Calculated properties

Q: What does GGA-PBEsol give for LaPtSb (#109)?
A: The formation energy is -1.13 eV per atom.

Q: What does HSE06 hybrid DFT give for Ag2CdSiS4 (Pmn21) (+1.2% shear strain between [010] and [100])?
A: The calculated smallest direct gap is 2.212 eV, the energy relative to the unstrained cell is 0.163 meV/atom and the shear stress is 0.191 GPa.
In experiments on unstrained Ag2CdSiS4 (Pmn21), the band gap is 2.56 eV (powder, diffuse reflectance).